DFT results

compound	space group	system	method	remark	result	observed
ZrPtSe2Te2	P3m1	neutral Te vacancy (site 4 of 4), 36-atom cell, from the pure elements	DFT-HSE06	doubtful: it includes the strain energy of another functional's geometry	formation energy 1.55 eV	-
Zr$_{2}$Ti$_{3}$C$_{2}$N$_{3}$	C2/m, no. 12	Hf incorporated on the Zr sublattice, 25% Hf doping	DFT-r2SCAN	-	lattice constant a 10.41 Å; lattice constant b 3.138 Å; lattice constant c 7.672 Å; mean distance from the doped site to its 6 nearest neighbours 2.231 Å; change in volume per atom -0.517 %	-
(001)-oriented scheelite-type RbO$_{4}$I surface	-	9.7 Å thick layer	SCAN	-	theoretical smallest direct gap 3.415 eV	-
In$_{9}$Y$_{2}$Mg	P4/mmm, no. 123	neutral antisite Y on the In sublattice (site 1 of 4), 24 atoms per supercell, pure elements as reference	WC	doubtful: it includes the strain energy of another functional's geometry	formation energy -0.84 eV	-
Pb$_{11}$SnCu$_{2}$Ni$_{6}$	Pm, no. 6	-	SOGGA	doubtful: it includes the strain energy of another functional's geometry	formation energy 0.10 eV per atom	-
Zr4CN3	P4/mmm	-	DFT (LDA)	-	density of states within about 0.2 eV of the Fermi level 0.304 states/eV per atom	-
Mg4HfZr3Rh4Ga4	P-43m	-	DFT-r2SCAN	-	theoretical band gap 0.00 eV	-
Ag$_{3}$Te	P6$_{3}$/mmc, no. 194	-	AM05	-	density of states within about 0.2 eV of the Fermi level 0.187 states/eV per atom	-
Al$_{3}$Y$_{9}$N$_{2}$	P$\bar{3}$m1, no. 164	-	DFT-HSE06	-	density of states within about 0.4 eV of the Fermi level 0.613 states/eV per atom	-
MgK$_{2}$GeS$_{4}$	C2, no. 5	-	r2SCAN+D3(BJ)	doubtful	hole mass (harmonic mean over directions) 1.661 m_e	-
Sc3Ni2Ga	P4/mmm	(110) surface, 11.2 Å film	DFT-PBEsol	-	work function 3.67 eV	-
(100)-oriented trinickel boride surface	Cmcm, no. 63	5.4 Å thick layer	DFT-r2SCAN	-	mean distance to the nearest neighbour 1.951 Å; distance between the film's outermost nuclei 4.152 Å; shortest distance between two atoms 1.919 Å	-
Ti2Rh	I4/mmm	(001) surface, 9.7 Å film	r2SCAN+D3(BJ)-ATM	-	surface energy 3.09 J/m²	-
ZnLiKO$_{2}$	C2/m, no. 12	Al incorporated on the Zn sublattice, site fraction 1/6	DFT-r2SCAN	-	lattice constant a 10.79 Å; lattice constant b 3.349 Å; lattice constant c 8.260 Å; mean distance from the doped site to its 4 nearest neighbours 1.793 Å; change in volume per atom 2.748 %	-
(110)-oriented InRh$_{5}$Sc$_{4}$ surface	P4/mmm, no. 123	6.8 Å thick layer	DFT-HSE06	doubtful: the k-mesh, or the interpolation on it, may be too coarse	work function 4.13 eV	-
CuBaSbTe$_{3}$	P2$_{1}$/m, no. 11	-	DFT-HSE06	doubtful: it includes the strain energy of another functional's geometry	formation energy -0.76 eV per atom	-
Ir$_{2}$SrGe$_{2}$	I4/mmm, no. 139	Ru incorporated on the Ir sublattice, site fraction 1/10	DFT-r2SCAN	-	density of states within about 0.4 eV of the Fermi level 0.270 states/eV per atom	-
Zn$_{3}$Mg$_{4}$	P6/mmm, no. 191	neutral Mg vacancy defect (14-fold site), periodic cell with 42 atoms	DFT-r2SCAN	-	density of states within about 0.4 eV of the Fermi level 0.322 states/eV per atom	-
lead sesquioxide	P2$_{1}$/c, no. 14	-	MACE-MPA-0 (machine-learned potential)	-	volume 16.4 Å³ per atom	volume 15.28 Å³/atom (diffraction)
SnAu$_{5}$	R32, no. 155	Pb incorporated on the Sn sublattice, site fraction 1/4	HSE12s	-	density of states within about 0.4 eV of the Fermi level 0.221 states/eV per atom	-
bridgmanite (magnesium metasilicate)	Pnma, no. 62	Cr incorporated on the Mg sublattice, site fraction 1/8	DFT-HSE06	doubtful: it includes the strain energy of another functional's geometry	substitution energy 2.89 eV	-
Ge7Si5	Pm	-	HISS	-	theoretical widest gap near the Fermi level 1.314 eV; theoretical gap between filled and empty levels 1.314 eV	-
Au	Im-3m	-	HISS	-	density of states within about 0.4 eV of the Fermi level 0.227 states/eV per atom	-
Sn2GeSi3N8	R3m	-	TASK	-	theoretical widest gap near the Fermi level 2.472 eV; theoretical gap between filled and empty levels 2.472 eV	-